Simulation summary

| crystal | symmetry | system | measured | method | remark | result |
|---|---|---|---|---|---|---|
| AlGaO3 | No. 8 | - | - | PBEsol | - | reciprocal of the direction-averaged inverse hole effective mass 3.402 m₀ |
| Mg4SSeTe2 | P4/mmm | - | - | PET-OMAD-S (machine-learned potential) | - | mean atomic volume 22.5 Å³/atom |
| ordered AlP0.5As0.25Sb0.25 | No. 25 | +1.5% uniaxial strain along [001] | - | PBEsol | - | frequency of the lowest Γ-point optical mode (negative values denote imaginary frequencies) 66.36 1/cm |
| ordered MoSe1.25Te0.75 | No. 6 | - | - | rev-vdW-DF2 | - | formation energy from the elements -0.51 eV per atom |
| ordered Cu3Ta0.5Nb0.5Te4 | No. 111 | +1.6% biaxial strain in the (110) plane | - | PBEsol | - | theoretical minimum direct band gap 1.258 eV |
| antifluorite Mg2Sn | - | - | bulk modulus 41.3 GPa (single crystal, from measured single-crystal elastic constants) | LDA | - | bulk elastic modulus 47 GPa |
| B6Sr | No. 221 | -2.4% uniaxial strain along [110], other dimensions held | - | PBEsol | without LO-TO splitting | maximum zone-center phonon frequency (no LO-TO splitting) 1269 1/cm |
| Ge5PtW2 | No. 123 | - | - | PBEsol | - | mean atomic volume 15.7 Å³/atom |
| GaIn6P7 | No. 160 | - | - | SevenNet-0 (machine-learned potential) | - | formation energy from the elements -0.23 eV per atom |
| HfNbNi6 | P-6m2 | - | - | PBE | - | mean atomic volume 12.6 Å³/atom |
| InS | No. 160 | - | InS (β, orthorhombic, Pnnm): band gap 2.07 eV (indirect) | PBE+D3(BJ) | - | theoretical bandgap energy 0.75 eV |
| CuMgN | No. 216 | - | - | LAK | - | formation energy from the elements -0.04 eV per atom |
| MoO7Sr3Ti | No. 107 | - | - | PBE | - | formation energy from the elements -2.78 eV per atom |
| Al2PtTi | No. 225 | - | - | CHGNet 0.3.0 (machine-learned potential) | - | mean atomic volume 14.9 Å³/atom |
| ordered WS1.5Se0.5 | - | nanosheet, -1.5% uniaxial strain along a shortest lattice vector | - | r²SCAN | doubtful | EA 3.42 eV |
| HfZrS3Se | P3m1 | +2% uniaxial strain along [0001] | - | r²SCAN+rVV10 | - | theoretical bandgap energy 0.81 eV |